How well do first-principles methods describe pyrite-type NiSe2 (Pa-3)?

Density: calculated: r2SCAN+rVV10 6.69 g/cm³; PBE 6.88 g/cm³; r2SCAN 6.55 g/cm³ | expt.: 6.72 g/cm³ (pyrite, powder, 298 K, pycnometry); 6.792 g/cm³ (pyrite, powder, X-ray); 6.7948 g/cm³ (300 K); 6.795 g/cm³ (cubic, 293 K, X-ray cell volume)
Lattice constant a: calculated: PBE 5.937 Å; vdW-DF3-opt2 5.898 Å; OFR2 5.861 Å; r2SCAN+D4 6.002 Å; HSE06 6.086 Å; r2SCANh 6.073 Å; PBE+U 6.176 Å; PBEsol 5.826 Å; PBE0 6.087 Å; LDA 5.775 Å; BEEF-vdW 6.017 Å; HSEsol 5.993 Å; r2SCAN 6.03 Å; RPBE 6.026 Å | expt.: 5.973 Å (C2); 5.963 Å; 5.96 Å (pyrite); 5.96 Å (powder)
Volume: calculated: PBEsol 16.48 Å³/atom; revPBE 17.95 Å³/atom; LDA 16.05 Å³/atom; vdW-DF-cx 16.78 Å³/atom; PBE 17.44 Å³/atom; OFR2 16.78 Å³/atom; r2SCAN+rVV10 17.93 Å³/atom; vdW-DF3-opt2 17.1 Å³/atom; PET-OMATPES (a learned potential that was trained on r2SCAN), at its own relaxed structure and not DFT's 18.2 Å³/atom; r2SCAN 18.31 Å³/atom; HSEsol 17.94 Å³/atom; HSE06 18.78 Å³/atom; BLYP 19.3 Å³/atom; PBE0 18.79 Å³/atom | expt.: 17.67 Å³/atom (diffraction); 17.65 Å³/atom (diffraction)
Debye temperature: calculated: LDA 356 K; PBEsol 342 K; PBE 306 K; r2SCAN+D4 369 K; rev-vdW-DF2 321 K; B3LYP 331 K; MS2 370 K; r2SCAN 362 K; AM05 339 K; HSE06 359 K; optB88-vdW 304 K; PBE0 361 K; BLYP 264 K; optB86b-vdW 323 K | expt.: 297 K (calorimetric, near 0 K, from T^3 law)
Formation energy: calculated: PBE -0.231 eV/atom; rev-vdW-DF2 -0.278 eV/atom; r2SCAN+D4 -0.347 eV/atom; BLYP -0.13 eV/atom; BEEF-vdW, with its ensemble's spread -0.183 eV/atom; rVV10 -0.2 eV/atom; LDA -0.325 eV/atom; PET-OMat (a learned potential that was trained on PBE), at its own relaxed structure and not DFT's -0.234 eV/atom; PBEsol -0.306 eV/atom; PBE0 -0.55 eV/atom; r2SCAN -0.326 eV/atom; RPBE -0.118 eV/atom; r2SCANh -0.477 eV/atom; HSE06 -0.54 eV/atom | expt.: -108.9 kJ/mol, or -0.3762 eV/atom (formation enthalpy, 298 K, quoted from Gmelin's Handbook of Inorganic Chemistry)